rigid-ion Morse (force field) gives TiSnGe4O12 (C2) a Voigt–Reuss–Hill shear modulus of 58.99 GPa, an E_Hill of 150.5 GPa, a highest Γ-point phonon frequency of the simulation cell of 1034 cm⁻¹, a mixing energy relative to TiGe2O6 and SnGe2O6 in the C2/c structure of 1.583 meV per atom, a Poisson's ratio ν_H in the Hill approximation of 0.276 and a polycrystalline P-wave velocity of 6.508 km s⁻¹.

DFT (PBEsol) gives a substitutional N impurity at the O site (N_{O}) (site 2 of 4) in YTaO4 (P21) (1 of 16 replaced) (remark: doubtful: it includes the strain energy of another functional's geometry) a substitutional energy of 5.05 eV.

DFT (PBE) gives HfNbC2 (P-6m2) a mean atomic volume of 11.9 Å^3/atom.

revPBE predicts that the (110) Heusler Co2FeGe surface (Fm-3m) (8.0 Å thick layer) has a net magnetic moment μ of 1.29 μB per atom.

DFT (PBEsol) predicts that the (110) VNbN2 surface (Cmc21) (7.9 Å thick layer) has a mean NN distance of 2.054 angstrom, a slab thickness d between the centres of the outermost atoms of 6.800 angstrom and a smallest interatomic separation of 2.022 angstrom.

DFT (PBEsol) predicts that the (100) surface of TiTaGe2Si2 (C2) (8.5 Å film) has a surface energy σ of 1.91 J m⁻².

rSCAN predicts that a sheet of GeC (P63/mmc) (5-layer) has an EA of 4.39 eV.

Measurements on HfSe2 (P-3m1) find a band gap of 1.13 eV (n-type). LDA (VWN) gives a sheet of 1T-HfSe2 (P-3m1) (5 layers) a calculated band gap of 0.21 eV.

DFT (PBE) predicts that a neutral vacancy on the As sublattice (V_{As}) (site 3 of 3) in ordered AlP0.4As0.6 (R3m) (40-atom cell, μ_i = μ_i(pure element)) (remark: doubtful: it includes the strain energy of another functional's geometry) has a formation energy E_f of 3.58 eV.

In the lab, BiFeO3 (R3c) shows an ordered moment of 3.9 μB (for Fe, give or take 0.2, including the spin that spreads onto neighbouring oxygen, at 5 K, by inelastic neutron scattering, on a single crystal). DFT-LDA predicts that rhombohedral BiFeO3 has a highest spin moment of any atom of 3.860 μB.

HSEsol gives PbMgSeTe (R3m) a calculated width of the largest electronic gap close to E_F of 0.946 eV and a calculated energy gap between occupied and unoccupied states of 0.946 eV.

PET-OMat-S (machine-learned potential) predicts that the (010) In2GaAsSb2 surface (Imm2) (6.7 Å thick layer) has a surface energy σ of 0.39 J m⁻².